Computed values

When a (100) film of ytterbium gold silicide (YbAu<sub>2</sub>Si<sub>2</sub>) (about 11 Å thick, with Pt for the outermost Au) is calculated with PBEsol (remark: doubtful), the DOS within ~0.2 eV of E<sub>F</sub> is 1.363 states/eV per atom. When Ni<sub>3</sub>GeSe<sub>4</sub> (1 0 0) in I-42m, #121 (8.1 Å film) is calculated with HSE06, the electron work function is 4.9 eV. When the S<sub>Se</sub> defect (next to 3 Cd and 1 Mg) in magnesium cadmium zinc selenide (MgCd<sub>6</sub>ZnSe<sub>8</sub>) in I-4m2, #119 (1 in 16) is calculated with HISS, the theoretical largest E<sub>g</sub> near the Fermi energy is 2.231 eV and the theoretical highest occupied to lowest unoccupied eigenvalue gap is 2.231 eV. We ran HSE06 on the Si<sub>P</sub> defect in Ag<sub>3</sub>PSe<sub>4</sub> in Pmn2<sub>1</sub>, #31 (1 in 4) (remark: doubtful: it includes the strain energy of another functional's geometry) and found that its substitution energy E<sub>sub</sub> is -0.5 eV. When the neutral V<sub>P</sub> defect (site 4 of 8) in ordered Ga<sub>0.125</sub>Al<sub>0.875</sub>P in P3m1, #156 (64-atom cell) is calculated with vdW-DF-cx (remark: doubtful: the moment doesn't fit the electron count, so bands are partly filled on this k-mesh), the total spin magnetic moment of the cell is 0.556 μB and the maximum spin magnetic moment on a single atom is 0.107 μB. We ran PBEsol on the (100) surface of BaRhGe3 in I4mm (9.0 Å film) and found that its DOS within ~0.2 eV of E<sub>F</sub> is 0.627 states/eV per atom. When the (110) surface of WMoSi2 in P4mm (8.9 Å film) is calculated with HSEsol, the DOS within ~0.2 eV of E<sub>F</sub> is 0.336 states/eV per atom. When strontium zinc antimonide (SrZnSb<sub>2</sub>) in I4/mmm, #139 is calculated with PET-OMat-S (machine-learned potential), the bulk modulus K is 36 GPa. Experimentally, Cr3C2 (Pnma) has a volume of 8.98 Å³/atom (diffraction). When chromium carbide (Cr<sub>3</sub>C<sub>2</sub>) in Cmcm, #63 is calculated with PBEsol, the V/N is 9 Å^3/atom. We ran optB88-vdW on the Ta<sub>Sc</sub> defect in scandium platinum silicide (ScPt<sub>2</sub>Si<sub>2</sub>) in P4/nmm, #129 (1 in 8) and found that its DOS within ~0.4 eV of E<sub>F</sub> is 0.395 states/eV per atom. When the (1 0 1) surface plane of lanthanum tungsten nitride (La<sub>3</sub>W<sub>2</sub>N<sub>6</sub>) in I4/mmm, #139 (3.9 Å film) is calculated with rev-vdW-DF2 (remark: doubtful: it includes the strain energy of another functional's geometry), the γ<sub>surf</sub> is 1.6 J/m2. We ran PBEsol on CuAg3O4 in Fmmm and found that its bulk modulus K is 128 GPa.